First-principles data

DFT-r2SCAN run on β-bismuth orthoniobate, -0.5% equibiaxial strain in (010) finished: unit-cell edge length a = 5.520 Å, lattice parameter b = 7.674 Å, c = 7.901 Å, ρ_calc = 7.432 g/cc, mean nearest-neighbour distance = 1.981 Å, shortest bond length from O to its first coordination sphere = 1.850 Å; vs expt.: BiNbO4 (P-1): a = 7.61, b = 5.536, c = 7.919 Å (powder X-ray diffraction, on the paper's own axes); unstrained BiNbO4 (phase not stated): density = 7.297 g/cm³ (from XRD lattice parameters)
rev-vdW-DF2 run on SnHfO₄ (P-3m1) finished: directionally averaged hole effective mass (harmonic mean) = 3.226 m_e
PET-OMat-S (machine-learned potential) run on CrPd2Ag (P4/mmm) (remark: without LO-TO splitting) finished: maximum zone-center phonon frequency (no LO-TO splitting) = 203 cm⁻¹
HISS+SOC run on Ca2IrNi3P4 (P-4m2), at 4 GPa finished: D(E) averaged from about 0.2 eV below to about 0.2 eV above E_F = 0.349 states/eV per atom
DFT-PBEsol run on Ni₆PdPt₂Fe₃ (Pmm2), under an applied pressure of 2.5 GPa finished: net magnetic moment μ = 1.1 μB per atom
SCAN run on C20H17ClN2O4 (P1) finished: theoretical energy gap = 3.5 eV
r²SCANh run on RuPbO₃ (P2₁/m) finished: theoretical energy gap = 1.1 eV
MACE-MPA-0 (machine-learned potential) run on Sc3CoAu2 (P4/mmm) finished: formation energy from the elements = -0.6 eV/atom
DFT-PBEsol run on Zn₂Au₄ScMg (R3m), R3m ordering, 75% unlike pairs finished: formation energy from the elements = -0.5 eV/atom
WC run on SnCr₃ (Pm-3n) finished: volume per atom = 13 Å³ per atom
DFT-PBEsol run on ZrAl3-type Pd3In (I4/mmm), -1.5% biaxial strain in the (110) plane finished: D(E) averaged from about 0.2 eV below to about 0.2 eV above E_F = 0.484 states/eV per atom, strain energy = 5.107 meV/atom, average in-plane normal stress (+ tensile, − compressive) = -3.460 GPa
DFT-HSE06 run on Y₅N (R-3m), uniaxial strain ε = -2.25% along [1-100] finished: volume per atom = 27 Å³ per atom